hybrid DFT (HSE06) gives the (110) surface of SrCaSn [F-43m] (16.3 Å film) an E_vac − E_CBM of 2.63 eV.
DFT (PBEsol) predicts that cubic Ba2ZrTiO6 [Fm-3m, no. 225] has an average high-frequency dielectric constant of 5.685, a long-wavelength index of refraction (isotropic average) of 2.384 and a signed birefringence (nε − nω) of 0.000.
DFT (PBEsol) gives tetragonal Pr2O2Te(100) surface [I4/mmm, no. 139] (4.0 Å thick) an electronic DOS in a window of about ±0.2 eV centered on the Fermi energy of 2.646 states/eV per atom, an electron spin polarization in an energy window around EF of 100 % and a largest on-site spin moment of 1.843 μ_B.
HISS gives Au substituting for Sn in Ni3Sn [P63/mmc] (1 in 6) an electronic DOS in a window of about ±0.4 eV centered on the Fermi energy of 0.460 states/eV per atom.
r²SCAN-L predicts that orthorhombic Ti5NbRu6(001) surface [Immm, no. 71] (19.5 Å thick) has a calculated Eg of 0.00 eV.
SCAN gives tetragonal CuHg2AlSe4 [I-4, no. 82] a mean atomic volume of 25.0 Å³/atom.
hybrid DFT (HSE06) predicts that monoclinic BaAl2O4 [P21/m, no. 11] has a calculated Eg of 5.15 eV. Experiment gives BaAl2O4 (P63) a band gap of 5.8 eV (approximate).
hybrid DFT (HSE06) predicts that neutral V_O (site 2 of 2) in orthorhombic NiBi2O6 [Pnnm, no. 58] (36-atom supercell, referenced to the pure elements) (remark: doubtful: it includes the strain energy of another functional's geometry) has a ΔEf of -1.49 eV.
DFT (r2SCAN) predicts that tetragonal YbFe2Ge2(100) surface [I4/mmm, no. 139] (5.8 Å thick) (remark: 4f levels left out) has a calculated Eg of 0.00 eV. Experiment gives bulk YbFe2Ge2 (I4/mmm) a band gap of 0 eV (a metal, no gap).
DFT (r2SCAN) gives H substituting for N in theta-TaN [P-6m2] (1 in 18) an electronic DOS in a window of about ±0.4 eV centered on the Fermi energy of 0.206 states/eV per atom.
DFT (PBEsol) gives neutral Tl_S in monoclinic RbTlS [C2/m, no. 12] (36-atom supercell) (remark: doubtful: it relaxed to a cell whose proportions differ from the given one's by over 8%) a total magnetization of the cell of 1 μ_B and a largest on-site spin moment of 0.134 μ_B.
DFT (PBEsol) gives neutral Yb_Mn in Yb2MnS4 thiospinel (28-atom supercell) an average outward relaxation of the first-neighbor shell around the defect of 0.229 Å and a maximum host-atom displacement of 0.233 Å.
DFT (r2SCAN) gives ZrNi2Al5 [I4/mmm] an electronic DOS in a window of about ±0.2 eV centered on the Fermi energy of 0.296 states/eV per atom.
LAK gives tetragonal Al2CO [I-42d, no. 122] an average electron effective mass of 0.39 m_e.
TPSS gives N_B in AlB2-type TiB2 [P6/mmm, no. 191] (sublattice concentration 1/16) (remark: doubtful: it includes the strain energy of another functional's geometry) a substitution energy of 3.02 eV.
BEEF-vdW predicts that monoclinic InHf2Zr3N4 [C2/m, no. 12] has a mean atomic volume of 14.8 Å³/atom.
hybrid DFT (HSE06) predicts that Si substituting for O in rock-salt BaO [Fm-3m] (6.25% Si) has a calculated widest band gap in the vicinity of the Fermi level of 0.999 eV, a calculated E_LUMO − E_HOMO of 0.000 eV, a total magnetization of the cell of 2 μ_B and a largest on-site spin moment of 0.482 μ_B. In the lab, undoped BaO (rocksalt, Fm-3m) shows a band gap of 4.0 eV.
r²SCAN+rVV10 gives S substituting for O (site 3 of 4) in Ag2CuAsO4 [P1] (1 in 16) a calculated E_LUMO − E_HOMO of 0.186 eV.
PET-OMat-S (machine-learned potential) predicts that Ba3Au3In6Si2Ge [Fmm2] has a bulk modulus B of 49 GPa.
DFT (PBEsol) predicts that CdZnPbGeAs4 [I-4] has a mean atomic volume of 25.8 Å³/atom.
DFT (PBEsol) gives cubic IrGe2(110) surface [Fm-3m, no. 225] (8.4 Å thick) an E_surf of 1.23 J/m².
optB88-vdW predicts that monoclinic ZrTi3B2 [Cm, no. 8] has a calculated Eg of 0.00 eV.
DFT (r2SCAN) predicts that monoclinic Y5AgSeS3 [Cm, no. 8] has an electronic DOS in a window of about ±0.4 eV centered on the Fermi energy of 0.462 states/eV per atom and an E_mix (ref. Y5AgSe4 and Y5AgS4, both C2/m) of 2.493 meV/atom.
DFT (r2SCAN) gives tetragonal Ca3Ag2(100) surface [P4/mbm, no. 127] (8.0 Å thick) (remark: doubtful) an electronic DOS in a window of about ±0.2 eV centered on the Fermi energy of 0.831 states/eV per atom.
DFT (r2SCAN) gives tetragonal V3Au2 [I4/mmm, no. 139] an a-axis length of 3.080 Å and a length of lattice vector c of 15.64 Å.
PBEsol+DMFT gives the (110) surface of MnAuAg [I4mm] (9.4 Å film) a largest lasting magnetic moment of any d shell in the paramagnetic regime of 3.979 μ_B and a largest unscreened (instantaneous) d-shell local moment of 4.037 μ_B.
DFT (PBEsol) predicts that SnN2 [Pa-3] has a calculated widest band gap in the vicinity of the Fermi level of 1.058 eV and a calculated E_LUMO − E_HOMO of 1.058 eV.
hybrid DFT (HSE06) predicts that neutral Ag_Al (site 3 of 3) in monoclinic YAg7Al5 [C2, no. 5] (26-atom supercell) has an electronic DOS in a window of about ±0.4 eV centered on the Fermi energy of 0.276 states/eV per atom.
DFT (r2SCAN) predicts that tetragonal AlSb(110) surface [P42/mnm, no. 136] (13.3 Å thick) has an E_surf of 0.66 J/m².
DFT (PBEsol) gives Ge_Cd in orthorhombic Cu2CdSiS4 [Pmn21, no. 31] (sublattice concentration 1/4) a substitution energy of 1.32 eV.
optB88-vdW predicts that a neutral Hg vacancy in Rb2PdHg2Cl8 [C2/m] (26-atom cell) has a calculated widest band gap in the vicinity of the Fermi level of 0.704 eV and a calculated E_LUMO − E_HOMO of 0.704 eV.
DFT (PBEsol) predicts that the (110) surface of Zr4FeAg [P4/mcc] (9.2 Å film) has an electronic DOS in a window of about ±0.2 eV centered on the Fermi energy of 1.004 states/eV per atom.